Calculated properties

With r2SCAN+rVV10, we obtain for Zr2TiS6 (C2/m) a lowest q = 0 optical phonon frequency ν_opt (minus sign if imaginary) of 53.48 cm-1.
Calculations on Rb2AuCuSe2 (C2/m) (+2% uniaxial strain along [100], other dimensions held) with DFT (PBEsol) yield a lowest q = 0 optical phonon frequency ν_opt (minus sign if imaginary) of 26.91 cm-1, a ⟨ε_∞⟩ of 5.054 and a mean long-wavelength refractive index of 2.248.
Calculations on W3VCN (Imm2) (-1.5% biaxial strain in the (010) plane) with DFT (PBEsol) yield a lowest q = 0 optical phonon frequency ν_opt (minus sign if imaginary) of 124.0 cm-1.
Calculations on CsScGeBr6 (P312) (+1.5% [11-20]/[0001] shear strain) with DFT (r2SCAN) yield a lowest q = 0 optical phonon frequency ν_opt (minus sign if imaginary) of 21.35 cm-1, a ⟨ε_∞⟩ of 3.357 and a mean long-wavelength refractive index of 1.832.
Calculations on Mg3InN3 (P4/mmm) with DFT (r2SCAN) yield a lowest q = 0 optical phonon frequency ν_opt (minus sign if imaginary) of 101.1 cm-1.
Calculations on ordered Sn0.125Ge0.75Si0.125 (I-4) with SevenNet-0 (machine-learned potential) yield a lowest q = 0 optical phonon frequency ν_opt (minus sign if imaginary) of 64.19 cm-1.
Calculations on thortveitite-type scandium digermanate (+1.5% (100) biaxial strain) with rigid-ion Morse (force field) yield a lowest q = 0 optical phonon frequency ν_opt (minus sign if imaginary) of 120.8 cm-1.
Calculations on HfSiO4 (I41/amd) with DFT (r2SCAN) yield a lowest q = 0 optical phonon frequency ν_opt (minus sign if imaginary) of 147.1 cm-1, a Tr(κ_L)/3 at 300 K of 20.17 W/mK, an in-plane (⊥ c) lattice thermal conductivity at 300 K of 19.54 W/mK, a lattice contribution to the c-axis thermal conductivity at 300 K of 21.43 W/mK and a κ_l,avg (300 K, no isotope scattering) of 20.31 W/mK. In experiments on it, the thermal conductivity is 11 W/(m K) (polycrystal, 295 K) and the thermal conductivity is 13.3 W/(m K) (polycrystal, 97.6% dense, 303 K, laser flash and hot disk).
Calculations on pentacopper silicide (P-62m) with DFT (PBEsol) yield a lowest q = 0 optical phonon frequency ν_opt (minus sign if imaginary) of 125.0 cm-1, an e-ph resistivity at 300 K (I ∥ ab) of 7.902 μΩ cm, a c-axis electron-phonon resistivity at 300 K of 4.881 μΩ cm, an e-ph coupling constant of 0.306 and an electron mean free path at 300 K of 13.41 nm.
With hybrid DFT (HSE06), we obtain for MoV2N (P4/nmm) a lowest q = 0 optical phonon frequency ν_opt (minus sign if imaginary) of 97.44 cm-1.
With PET-MAD-S 1.6 (machine-learned potential), we obtain for LaYPtPd (Amm2) a lowest q = 0 optical phonon frequency ν_opt (minus sign if imaginary) of 64.13 cm-1.
With PET-OMat-S (machine-learned potential), we obtain for Ta2Sn (P6_3/mmc) (at the lattice parameters of Ta2Al) a lowest q = 0 optical phonon frequency ν_opt (minus sign if imaginary) of -112.7 cm-1.
Calculations on CaZr2TeO8 (Cmmm) with hybrid DFT (HSE06) yield a lowest q = 0 optical phonon frequency ν_opt (minus sign if imaginary) of 106.5 cm-1.
Calculations on Sc2Co3Ga (R-3m) (at p = 10 GPa) with CHGNet 0.3.0 (machine-learned potential) yield a lowest q = 0 optical phonon frequency ν_opt (minus sign if imaginary) of 42.40 cm-1.
With SG4, we obtain for Mg2Cd2Se3Te (Pm) a lowest q = 0 optical phonon frequency ν_opt (minus sign if imaginary) of 25.15 cm-1.
With SevenNet-0 (machine-learned potential), we obtain for ordered SnSe0.25Te0.75 (R-3m) a lowest q = 0 optical phonon frequency ν_opt (minus sign if imaginary) of -31.66 cm-1.